Computed values

Mn$_{2}$V$_{2}$O$_{9}$ [Immm]
functional: r2SCAN+U
theoretical E$_{g}$ (direct): 0.97 eV

K2NiF4-type K$_{2}$MnF$_{4}$
functional: r2SCAN+U+rVV10
E$_{f}$: -3.01 eV/atom

K$_{2}$MgIrO$_{6}$ [Fm-3m]
functional: PBE
crystal density: 5.07 g cm⁻³
decomposition energy (negative if stable): 23 meV atom⁻¹
cohesive energy: 4.26 eV/atom
electronic density of states at the Fermi level N(E$_{F}$): 0.56 per eV per atom

TaNb$_{2}$ReOs$_{2}$ [P4/mmm], spin polarisation off
functional: r2SCAN
crystal density: 16.09 g cm⁻³
cohesive energy: 7.72 eV/atom
electronic density of states at the Fermi level N(E$_{F}$): 0.82 per eV per atom

Gd$_{2}$Mo$_{2}$O$_{7}$ [I4$_{1}$/a]
functional: r2SCAN+U
saturation magnetic polarisation J$_{s}$: 1.50 T
magnetic energy difference ΔE = E$_{other}$ − E$_{FM}$ (lowest-energy other order): 1 meV per magnetic atom
expt.: Gd2Mo2O7 (cubic pyrochlore, Fd-3m): saturation moment per atom = 1.436 μB (powder, 2.5 K, magnetisation)

Heusler CuAuZn$_{2}$ [Fm-3m]
functional: PBE
net magnetic moment μ: 0.00 Bohr magnetons per atom

Ca$_{2}$Fe$_{3}$O$_{8}$ [C2]
functional: r2SCAN
mean atomic volume: 11.5 A^3/atom

BaSr$_{3}$FeO$_{5}$ [Cmcm]
functional: r2SCAN+U
net magnetic moment μ: 0.00 Bohr magnetons per atom

NaScSe$_{2}$ [R-3m]
functional: r2SCAN+rVV10
reaction energy for release of solid selenium: 3.56 eV per Se atom
first-step mass loss due to Se release: 17.5 %

SbXeF$_{7}$ [P2$_{1}$/m]
functional: r2SCAN+D4
net magnetic moment μ: 0.00 Bohr magnetons per atom

Tl2PtF6 [Fm-3m]
functional: r2SCAN
mean atomic volume: 17.5 A^3/atom

Rb$_{5}$Sc$_{3}$Mo$_{2}$Se$_{10}$ [C2/m]
functional: r2SCAN+rVV10
remark: the magnetic order is undecided
largest atomic magnetic moment: 2.15 μ_B
saturation magnetic polarisation J$_{s}$: 0.00 T
magnetic energy difference ΔE = E$_{other}$ − E$_{FM}$ (lowest-energy other order): 0.0 meV per magnetic atom

BiOBr [P2$_{1}$3]
functional: HSEsol
net magnetic moment μ: 0.00 Bohr magnetons per atom

MgNiB [Pnma]
functional: PBE
E$_{f}$: -0.14 eV/atom

Sc$_{4}$PtB$_{2}$As [I4/mcm]
functional: r2SCAN
remark: the magnetic order is undecided
largest atomic magnetic moment: 0.07 μ_B
saturation magnetic polarisation J$_{s}$: 0.06 T
spin polarization ratio at the Fermi energy (absolute value): 13 %
magnetic energy difference ΔE = E$_{other}$ − E$_{FM}$ (lowest-energy other order): 2.4 meV per magnetic atom

Au1 Cs1 Cu2 Te2 [C2/m, no. 12]
functional: r2SCAN+rVV10
E$_{f}$: -0.40 eV/atom

Pb3O4 [P42/mbc]
functional: an optimally tuned hybrid with spin-orbit coupling
theoretical energy band gap: 2.35 eV
expt.: band gap = 2.1 eV (powder, optical)

SbSF [Cc]
functional: r2SCAN+D4
E$_{f}$: -1.23 eV/atom

ScMgIn(10-13) surface [P3m1]
functional: r2SCAN
γ$_{surf}$: 1.09 J m-2

RbTl$_{2}$NbO$_{4}$ [Imm2]
functional: r2SCAN+rVV10
net magnetic moment μ: 0.00 Bohr magnetons per atom

Tl$_{3}$As$_{2}$Cl$_{9}$ [P-3m1]
functional: r2SCAN+rVV10
net magnetic moment μ: 0.00 Bohr magnetons per atom

Li$_{2}$BeSi [F-43m]
functional: PBE
E$_{f}$: -0.17 eV/atom

CoZn [Pm-3m]
functional: r2SCAN
mean atomic volume: 12.2 A^3/atom

V$_{2}$O$_{3}$(OH) [P2$_{1}$/m]
functional: r2SCAN+U
mean atomic volume: 9.2 A^3/atom